Simulation summary

MACE-MPA-0 (machine-learned potential) gives ordered Sn₀.₅Ge₀.₅S₂ (space group P4̄2c, #112) (on the lattice of SnGeSe4) an elastic constant C44 of 9.61 GPa, a Poisson's ratio (Hill average) of 0.191, a longitudinal speed of sound in a polycrystal of 2.696 km/s, a transverse speed of sound in a polycrystal of 1.667 km/s and an elastic Debye temperature of 175.0 K.
GLLB-SC predicts that B₈P₆SbAs (space group Amm2, #38) (-2.4% uniaxial strain along [001]) has a hole mass (harmonic mean over directions) of 0.342 m_e.
SOGGA gives Cr₇Ga (space group I4/mmm, #139) (remark: doubtful: it includes the strain energy of another functional's geometry) an energy of formation of 0.0 eV per atom.
HSE06 gives Sr₂GeTe₄ (space group P2₁/m, #11) (on the lattice of Ba2GeTe4) a calculated smallest direct gap of 1.149 eV.
When GeTe (distorted rock-salt, R3m) is measured, the refractive index is 6 (electronic part, low-frequency (long-wavelength) limit). LDA gives germanium telluride (GeTe) (space group Pmma, #51) a reflectance at 589 nm of 32.96 %, a refractive index at 589 nm of 3.477, an extinction coefficient at 589 nm of 0.839, a refractive index at 193 nm of 1.179 and an extinction coefficient at 193 nm of 2.051.
vdW-DF-C09 predicts that C3IN (space group P21/m) (remark: doubtful: it relaxed to a cell whose proportions differ from the given one's by over 8%) has a volume of 19 Å³ per atom.
SCAN+rVV10 predicts that MgIrAgIn (space group P-42m) (remark: doubtful: it includes the strain energy of another functional's geometry) has an energy of formation of -0.2 eV per atom.
Stillinger-Weber (force field) predicts that ordered Cd₀.₂₅Hg₀.₅Zn₀.₂₅Te (space group I4̄, #82) (+1.6% biaxial strain in the (001) plane) has an energy relative to the unstrained cell of 2.899 meV/atom and a mean in-plane stress, positive in tension of 0.892 GPa.
SCAN gives SbAl₄N₂As₃ (space group I4̄m2, #119) (remark: doubtful) a density of states within about 0.2 eV of the Fermi level of 0.297 states/eV per atom.
r2SCAN predicts that Ga2Al2NP3 (space group P3m1) has a volume of 18 Å³ per atom.
GLLB-SC predicts that MgHg₂Zn₃Se₆ (space group Pmm2, #25) has a calculated band gap of 1.2 eV.
In the lab, CrB (Cmcm) shows a volume of 8.55 Å³/atom (diffraction). r2SCAN predicts that tetragonal chromium monoboride has a volume of 8 Å³ per atom.
PBEsol+DMFT predicts that Cr₂InC (space group P6₃/mmc, #194) has a largest lasting moment of a d shell in the paramagnet of 0.529 μB, a largest instantaneous moment of a d shell of 2.017 μB and a mass enhancement of the quasiparticles of 1.479.
EV93 predicts that C₁₆H₈N₂ (space group P1̄, #2) (at 4 GPa) has a calculated smallest direct gap of 1.367 eV.
r2SCAN predicts that MgZrIrRh (space group P4̄2m, #111) has a density of states within about 0.4 eV of the Fermi level of 0.304 states/eV per atom.
PBEsol+U gives ErZrCo₂ (space group Fm3̄m, #225) (remark: doubtful: the run may have ended in a false, metastable or unconverged electronic or spin state) a net moment of 1.0 μB per atom.